Calculated properties

| Formula | Symmetry | System | Theory | Result | measured |
|---|---|---|---|---|---|
| tetragonal AuCdSb | P4/nmm, no. 129 | - | r2SCAN+rVV10 | mean atomic volume 24.8 Å3/atom | - |
| rhombohedral MoNTa | R3m, no. 160 | - | PW91 | density of states N(E) averaged over approximately E<sub>F</sub> ± 0.2 eV 0.626 states/eV per atom; average electron speed at the Fermi level 3.809 10⁵ m/s | - |
| monoclinic Al<sub>3</sub>Ga<sub>3</sub>Ni<sub>2</sub>Pt<sub>2</sub> | Pm, no. 6 | - | RPBE | density of states N(E) averaged over approximately E<sub>F</sub> ± 0.2 eV 0.231 states/eV per atom | - |
| skippenite (Bi2Se2Te) | R-3m | -0.8% uniaxial strain along [11-20] | PBE+D3(BJ) | calculated E<sub>gap</sub> 0.52 eV | unstrained Bi2Se2Te (alloy, R-3m): band gap = 0.25 eV (ARPES at 10-80 K) |
| rhombohedral CrO<sub>2</sub>Pt | R-3m, no. 166 | at the lattice parameters of PtCoO<sub>2</sub> | GGA-PBEsol | spin polarization near the Fermi level 15.92 %; highest spin moment of any atom 2.708 Bohr magnetons | - |
| cubic BaNbO<sub>3</sub> | - | - | r²SCAN | mean atomic volume 13.8 Å3/atom | volume = 13.18 Å³/atom (diffraction) |
| hexagonal Ni<sub>6</sub>Si<sub>6</sub>Zr | P6/mmm, no. 191 | under uniaxial strain of -0.75% in the [0001] direction | r²SCAN | strain averaged over the two transverse directions 0.198 % | - |
| orthorhombic F<sub>4</sub>K<sub>2</sub>OTe | Cmcm, no. 63 | - | GGA-PBEsol | mean atomic volume 17.1 Å3/atom | volume = 17.95 Å³/atom (diffraction) |
| tetragonal CuIrTiW | P4mm, no. 99 | - | PET-OMat-S (machine-learned potential) | mean atomic volume 14.6 Å3/atom | - |
| monoclinic O<sub>10</sub>Ta<sub>3</sub>V | Pm, no. 6 | - | LDA | average distance from the V site to its 6 nearest neighbors 1.911 angstrom | - |
| FeNiZnPb | P4mm | on the lattice of FeNiHgPb | GGA-PBEsol | total magnetic moment per atom 0.70 μB per atom | - |
| trigonal AsGa<sub>6</sub>P<sub>5</sub> | P3m1, no. 156 | [0001], [1-100] shear strain component = +2.25% | GFN1-xTB (tight binding) | E<sub>strain</sub> 1.105 meV atom⁻¹; shear stress component 0.695 GPa | - |